Task: estimate the r2SCANh result for 3R-GaSe (under uniaxial strain of +1% in the [11-20] direction).
Answer: calculated electronic band gap 1.87 eV
As measured, unstrained GaSe (R3m) has a band gap of 2.0 eV.

Task: estimate the HSE06 result for ordered Sn0.5Ge0.5O (Pc) (+1% biaxial strain parallel to (010)).
Answer: calculated electronic band gap 2.40 eV

Task: estimate the HSE06 result for Nb2Ni (P4/nmm).
Answer: calculated electronic band gap 0.00 eV

Q: What does HSE06 give for ScYN2 (C2/m) (under uniaxial strain of -4.5% in the [010] direction)?
A: The calculated electronic band gap is 0.78 eV.

Task: estimate the HSE06 result for CuBa2As2 (Cmc21).
Answer: calculated electronic band gap 0.00 eV

Q: What does BEEF-vdW give for Mg2Be4SeTe5 (Cm) (under an applied pressure of 1 GPa)?
A: The calculated electronic band gap is 2.30 eV.

Task: estimate the RS-DDH result for BiInCl6 (R-3).
Answer: calculated electronic band gap 4.18 eV

Task: estimate the r2SCAN result for Nb2CoAl4 (Cm) (no spin).
Answer: calculated electronic band gap 0.00 eV

Task: estimate the PBEsol result for MnAu2In (Pmmm).
Answer: calculated electronic band gap 0.00 eV

Task: estimate the r2SCAN result for calcite-type NiCO3 (under uniaxial strain of +2% in the [1-100] direction) (remark: not the ground state).
Answer: calculated electronic band gap 2.39 eV

Q: What does optB88-vdW give for Ti2Sr2Sb2OF2 (I4/mmm) (+2% biaxial strain parallel to (001))?
A: The calculated electronic band gap is 0.00 eV.

Task: estimate the HSE12 result for AgScSe2 (P-3m1) (+2.25% biaxial strain parallel to (10-10)).
Answer: calculated electronic band gap 1.72 eV